Computed values

Within PBEsol, Zr2ScCo3 (space group Immm) is found to have a calculated E_g of 0.00 eV.

TiVCrN3 (space group P3m1) was studied in MACE-MPA-0 (machine-learned potential), where its G_H equals 108.5 GPa, its E_VRH equals 283.5 GPa, its elastic stiffness coefficient c11 equals 371.0 GPa, its elastic stiffness coefficient c12 equals 162.3 GPa, its elastic stiffness coefficient c13 equals 188.1 GPa and its elastic stiffness coefficient c33 equals 380.7 GPa.

AgSb2Br12 (space group P-1) was studied in HSE06+D3(BJ), where its electronic density of states near the Fermi level (within about 0.4 eV) equals 0.225 states/eV per atom.

Within r²SCAN, CuCo4Ni3 (space group C2/m) is found to have a mean atomic volume of 10.8 Å³/atom.

Within PBEsol, Sc3S (space group Cmcm) (uniaxial strain ∥ [010]: +3%) is found to have a mean atomic volume of 19.6 Å³/atom.

MgPd2Ag (space group P4/mmm) was studied in PBEsol, where its Debye temperature Θ_D from the average sound velocity equals 304.0 K.

As measured, Y5Sn3 (P63/mcm) has a volume of 28.03 Å³/atom (diffraction). Y5Sn3 (space group P63/mcm) was studied in PBEsol, where its mean atomic volume equals 27.5 Å³/atom.

Within PBEsol, Sc4Ni6SiGe (space group P-3m1) (uniaxial strain ∥ [11-20]: -1.6%) is found to have an electronic density of states near the Fermi level (within about 0.4 eV) of 0.606 states/eV per atom, a ΔE vs. the undeformed cell of 2.705 meV atom⁻¹ and a uniaxial tensile stress (negative in compression) of -4.064 GPa.